DFT results

According to r²SCAN, Au2CuLa2 (space group C2/m, no. 12) has a cell volume per atom of 25 A^3/atom. According to r²SCAN, In2BaGe2 (space group P-3m1, no. 164) has a cell volume per atom of 29 A^3/atom. At the r²SCAN level, B2 GaCo shows a cell volume per atom of 12 A^3/atom. In the lab, it shows a volume of 11.92 Å³/atom (diffraction). At the r²SCAN level, Ag2GaBS4 (space group I-4) shows a cell volume per atom of 19 A^3/atom.